Computed values

RuInCa2O6 in P2_1/c by r2SCAN shifted to the HSE06 gap => refractive index extrapolated to infinite wavelength 2.28, electronic dielectric constant 5.20, refractive index at a wavelength of 589 nm 2.43, long-wavelength refractive-index anisotropy 0.049, optical birefringence at 589 nm 0.080, direct optical absorption onset E_onset at 1 μm⁻¹ 2.79 eV
NaPaSe2S in Cmcm by r2SCAN+rVV10 shifted to the HSE06 gap => refractive index extrapolated to infinite wavelength 2.66, electronic dielectric constant 7.07, refractive index at a wavelength of 589 nm 3.09, long-wavelength refractive-index anisotropy 0.342, optical birefringence at 589 nm 0.533, direct optical absorption onset E_onset at 1 μm⁻¹ 2.37 eV
AlFeMg30O32 in P4/mmm by r2SCAN+U shifted to the HSE06 gap => refractive index extrapolated to infinite wavelength 1.74, electronic dielectric constant 3.01, refractive index at a wavelength of 589 nm 1.76, long-wavelength refractive-index anisotropy 0.003, optical birefringence at 589 nm 0.004, direct optical absorption onset E_onset at 1 μm⁻¹ 4.85 eV
Al3TlK2F12 in R-3m by r2SCAN shifted to the HSE06 gap + spin-orbit coupling => refractive index extrapolated to infinite wavelength 1.47, electronic dielectric constant 2.15, refractive index at a wavelength of 589 nm 1.48, long-wavelength refractive-index anisotropy 0.004, optical birefringence at 589 nm 0.004, Abbe no. 54
C12H16O3S in P2_1 by r2SCAN+rVV10 shifted to the HSE06 gap => refractive index extrapolated to infinite wavelength 1.71, electronic dielectric constant 2.92, refractive index at a wavelength of 589 nm 1.74, long-wavelength refractive-index anisotropy 0.120, optical birefringence at 589 nm 0.135, Abbe no. 32
C8H14O10 in P2_1/c by r2SCAN+rVV10 shifted to the HSE06 gap => refractive index extrapolated to infinite wavelength 1.57, electronic dielectric constant 2.48, refractive index at a wavelength of 589 nm 1.59, long-wavelength refractive-index anisotropy 0.103, optical birefringence at 589 nm 0.109, Abbe no. 66
GaMnLiF6 in P-31c by r2SCAN+U shifted to the HSE06 gap => refractive index extrapolated to infinite wavelength 1.47, electronic dielectric constant 2.16, refractive index at a wavelength of 589 nm 1.48, long-wavelength refractive-index anisotropy 0.007, optical birefringence at 589 nm 0.007, Abbe no. 88
VK6Br8 in Fm-3m by r2SCAN+U+rVV10 shifted to the HSE06 gap => refractive index extrapolated to infinite wavelength 1.62, electronic dielectric constant 2.62, refractive index at a wavelength of 589 nm 1.64, Abbe no. 38, direct optical absorption onset E_onset at 1 μm⁻¹ 5.83 eV, calculated energy difference ΔE (absorption onset minus band gap) 1.89 eV
UCa2Rb3O6 in C2/m by r2SCAN+U shifted to the HSE06 gap => refractive index extrapolated to infinite wavelength 1.82, electronic dielectric constant 3.32, refractive index at a wavelength of 589 nm 1.85, long-wavelength refractive-index anisotropy 0.041, optical birefringence at 589 nm 0.044, Abbe no. 39
SrVP2O8 in C2/m by r2SCAN+U shifted to the HSE06 gap => refractive index extrapolated to infinite wavelength 1.82, electronic dielectric constant 3.31, refractive index at a wavelength of 589 nm 1.87, long-wavelength refractive-index anisotropy 0.141, optical birefringence at 589 nm 0.173, Abbe no. 21
BaAs in Immm by r2SCAN+rVV10 shifted to the HSE06 gap => refractive index extrapolated to infinite wavelength 2.68, electronic dielectric constant 7.20, refractive index at a wavelength of 589 nm 3.02, long-wavelength refractive-index anisotropy 0.321, optical birefringence at 589 nm 0.639, direct optical absorption onset E_onset at 1 μm⁻¹ 1.37 eV
Ga2PbO5 in Cmcm by r2SCAN shifted to the HSE06 gap => refractive index extrapolated to infinite wavelength 2.07, electronic dielectric constant 4.28, refractive index at a wavelength of 589 nm 2.17, long-wavelength refractive-index anisotropy 0.175, optical birefringence at 589 nm 0.222, direct optical absorption onset E_onset at 1 μm⁻¹ 2.87 eV
C16H14 in P2_1 by r2SCAN+rVV10 shifted to the HSE06 gap => refractive index extrapolated to infinite wavelength 1.86, electronic dielectric constant 3.45, refractive index at a wavelength of 589 nm 1.93, long-wavelength refractive-index anisotropy 0.167, optical birefringence at 589 nm 0.206, Abbe no. 16
Ga2TeSe4 in I4/m by r2SCAN+rVV10 shifted to the HSE06 gap => refractive index extrapolated to infinite wavelength 3.05, electronic dielectric constant 9.32, refractive index at a wavelength of 589 nm 3.54, long-wavelength refractive-index anisotropy 0.588, optical birefringence at 589 nm 0.983, direct optical absorption onset E_onset at 1 μm⁻¹ 2.53 eV
BaCaC2O6 in P321 by r2SCAN shifted to the HSE06 gap => refractive index extrapolated to infinite wavelength 1.65, electronic dielectric constant 2.72, refractive index at a wavelength of 589 nm 1.66, long-wavelength refractive-index anisotropy 0.153, optical birefringence at 589 nm 0.160, Abbe no. 66 [measured: refractive index = 1.672 (paralstonite, at 589 nm, in the basal plane)]
Al2MgSi6O16 in P1 by r2SCAN shifted to the HSE06 gap => refractive index extrapolated to infinite wavelength 1.50, electronic dielectric constant 2.24, refractive index at a wavelength of 589 nm 1.51, long-wavelength refractive-index anisotropy 0.014, optical birefringence at 589 nm 0.015, Abbe no. 82
Cu3O5B in P2_1/c by r2SCAN shifted to the HSE06 gap => refractive index extrapolated to infinite wavelength 3.27, electronic dielectric constant 10.7, refractive index at a wavelength of 589 nm 2.19, long-wavelength refractive-index anisotropy 1.151, optical birefringence at 589 nm 1.521, direct optical absorption onset E_onset at 1 μm⁻¹ 1.15 eV
K3Sm3HfS8 in R-3m by r2SCAN+rVV10 shifted to the HSE06 gap => refractive index extrapolated to infinite wavelength 2.21, electronic dielectric constant 4.88, refractive index at a wavelength of 589 nm 2.34, long-wavelength refractive-index anisotropy 0.164, optical birefringence at 589 nm 0.213, Abbe no. 12
SrCaNF in R3m by r2SCAN shifted to the HSE06 gap => refractive index extrapolated to infinite wavelength 2.07, electronic dielectric constant 4.28, refractive index at a wavelength of 589 nm 2.19, long-wavelength refractive-index anisotropy 0.058, optical birefringence at 589 nm 0.093, Abbe no. 9.5
BaK2I4 in C2/m by r2SCAN+rVV10 shifted to the HSE06 gap => refractive index extrapolated to infinite wavelength 1.75, electronic dielectric constant 3.07, refractive index at a wavelength of 589 nm 1.79, long-wavelength refractive-index anisotropy 0.034, optical birefringence at 589 nm 0.038, Abbe no. 25
cubic CsClO4 by r2SCAN shifted to the HSE06 gap => refractive index extrapolated to infinite wavelength 1.52, electronic dielectric constant 2.31, refractive index at a wavelength of 589 nm 1.53, Abbe no. 75, direct optical absorption onset E_onset at 1 μm⁻¹ 8.63 eV, calculated energy difference ΔE (absorption onset minus band gap) 1.24 eV [measured: CsClO4 (Pnma): refractive index = 1.48 (at 589 nm)]
Zn4O3S in I-42m by r2SCAN shifted to the HSE06 gap => refractive index extrapolated to infinite wavelength 2.10, electronic dielectric constant 4.42, refractive index at a wavelength of 589 nm 2.24, long-wavelength refractive-index anisotropy 0.026, optical birefringence at 589 nm 0.049, direct optical absorption onset E_onset at 1 μm⁻¹ 2.36 eV
SrGeRuO5 in C2/c by r2SCAN shifted to the HSE06 gap => refractive index extrapolated to infinite wavelength 2.34, electronic dielectric constant 5.47, refractive index at a wavelength of 589 nm 2.67, long-wavelength refractive-index anisotropy 0.844, optical birefringence at 589 nm 1.398, direct optical absorption onset E_onset at 1 μm⁻¹ 2.33 eV
TlH3S2 in P-1 by r2SCAN+rVV10 shifted to the HSE06 gap => refractive index extrapolated to infinite wavelength 2.18, electronic dielectric constant 4.76, refractive index at a wavelength of 589 nm 2.31, long-wavelength refractive-index anisotropy 0.314, optical birefringence at 589 nm 0.414, Abbe no. 11
PbLi2SiS4 in I-42m by r2SCAN shifted to the HSE06 gap + spin-orbit coupling => refractive index extrapolated to infinite wavelength 2.59, electronic dielectric constant 6.69, refractive index at a wavelength of 589 nm 2.96, long-wavelength refractive-index anisotropy 0.008, optical birefringence at 589 nm 0.087, direct optical absorption onset E_onset at 1 μm⁻¹ 2.23 eV
rhombohedral AlLaO3 by r2SCAN shifted to the HSE06 gap => refractive index extrapolated to infinite wavelength 2.02, electronic dielectric constant 4.09, refractive index at a wavelength of 589 nm 2.05, long-wavelength refractive-index anisotropy 0.012, optical birefringence at 589 nm 0.012, Abbe no. 46 [measured: refractive index = 2 (at 1240 nm, spectroscopic ellipsometry), electronic permittivity = 4.51 (perovskite, single crystal, FTIR reflectivity with factorized TO-LO fit)]
CsRbTl2Br4 in P2/m by r2SCAN+rVV10 shifted to the HSE06 gap => refractive index extrapolated to infinite wavelength 1.86, electronic dielectric constant 3.47, refractive index at a wavelength of 589 nm 1.92, long-wavelength refractive-index anisotropy 0.017, optical birefringence at 589 nm 0.020, Abbe no. 22
C14H16N2O6Zn in P21/c by r2SCAN+rVV10 shifted to the HSE06 gap => refractive index extrapolated to infinite wavelength 1.71, electronic dielectric constant 2.91, refractive index at a wavelength of 589 nm 1.74, long-wavelength refractive-index anisotropy 0.176, optical birefringence at 589 nm 0.196, Abbe no. 33
C7H6N2S2 in P2_1/c by r2SCAN+rVV10 shifted to the HSE06 gap => refractive index extrapolated to infinite wavelength 2.00, electronic dielectric constant 3.99, refractive index at a wavelength of 589 nm 2.10, long-wavelength refractive-index anisotropy 0.235, optical birefringence at 589 nm 0.296, Abbe no. 12
CeHPo in P-6m2 by r2SCAN shifted to the HSE06 gap => refractive index extrapolated to infinite wavelength 2.80, electronic dielectric constant 7.83, refractive index at a wavelength of 589 nm 3.05, long-wavelength refractive-index anisotropy 0.163, optical birefringence at 589 nm 0.199, direct optical absorption onset E_onset at 1 μm⁻¹ 2.37 eV
UO2(IO3)2 in P21/c by r2SCAN shifted to the HSE06 gap + spin-orbit coupling => refractive index extrapolated to infinite wavelength 1.98, electronic dielectric constant 3.90, refractive index at a wavelength of 589 nm 2.03, long-wavelength refractive-index anisotropy 0.169, optical birefringence at 589 nm 0.192, Abbe no. 26
Rb4Au2O in I4/mmm by r2SCAN shifted to the HSE06 gap => refractive index extrapolated to infinite wavelength 1.98, electronic dielectric constant 3.93, refractive index at a wavelength of 589 nm 2.16, long-wavelength refractive-index anisotropy 0.106, optical birefringence at 589 nm 0.495, direct optical absorption onset E_onset at 1 μm⁻¹ 1.40 eV